At the DFT (PBEsol) level, ordered GaAs0.8Sb0.2 [R3m, No. 160] shows an E_form of -0.3 eV atom⁻¹.

At the SG4 level, the strontium titanium tin oxide Sr4TiSnO8 [C2/m, No. 12] (remark: doubtful) shows an electron effective mass of 2.19 m_0.

According to DFT (r2SCAN), the V-Co compound V2Co3 [I4/mmm, No. 139] has a magnetic moment per atom of 0.4 Bohr magnetons per atom.

According to vdW-DF-cx, vanadium(V) oxide (V2O5) [P-1, No. 2] (-1% uniaxial strain along [100]) has a calculated direct band gap of 1.839 eV. Experiment gives unstrained V2O5 (Pmmn) a smallest direct gap of 2.3 eV (powder, diffuse reflectance).

According to MACE-MPA-0 (machine-learned potential), the Ta-Cr compound Ta5Cr [P4/mmm, No. 123] (remark: without LO-TO splitting) has an ω_max(Γ) of 209 cm-1.

At the DFT (r2SCAN) level, the barium iridium zinc oxide Ba2IrZnO6 [Fm-3m, No. 225] (+2% biaxial strain in the (001) plane, other dimensions held) (remark: not the ground state; without LO-TO splitting) shows an ω_max(Γ) of 701 cm-1.

At the DFT (r2SCAN) level, the sodium rhodium fluoride NaRhF6 [R-3, No. 148] (-2.4% biaxial strain in the (0001) plane) shows a lattice parameter a of 5.016 Å, a c-axis length of 15.04 Å, a theoretical density of 3.646 g/cc, an average nearest-neighbor distance ⟨dNN⟩ of 1.918 Å, a shortest bond length from Rh to its first coordination sphere of 1.866 Å and a longest Rh–neighbour distance in the first coordination sphere of 1.866 Å. In experiments on unstrained NaRhF6 (R-3), a = 5.24, c = 14.62 Å (powder XRD).

According to PET-MAD-S 1.6 (machine-learned potential), At1 Ba2 Cs1 O6 [R-3, No. 148] has a V/N of 20 Å³ per atom.

At the DFT (r2SCAN) level, Ga5AlP3N3 [P3m1] shows a min. optical phonon freq. at Γ (imag. as negative) of 55.98 cm-1.

According to SevenNet-0 (machine-learned potential), the Ta-Nb-W-Ru compound TaNbWRu [P4mm, No. 99] has a bulk modulus B0 of 204 GPa.

At the DFT-LDA level, ordered MgS0.8Te0.2 [I-4m2, No. 119] (+1.5% biaxial strain in the (001) plane) shows a calculated direct band gap of 1.866 eV.

At the DFT-LDA level, bismuth scandate (BiScO3) [R3c, No. 161] shows a V/N of 13 Å³ per atom. In experiments on BiScO3 (C2), the volume is 13.73 Å³/atom (diffraction).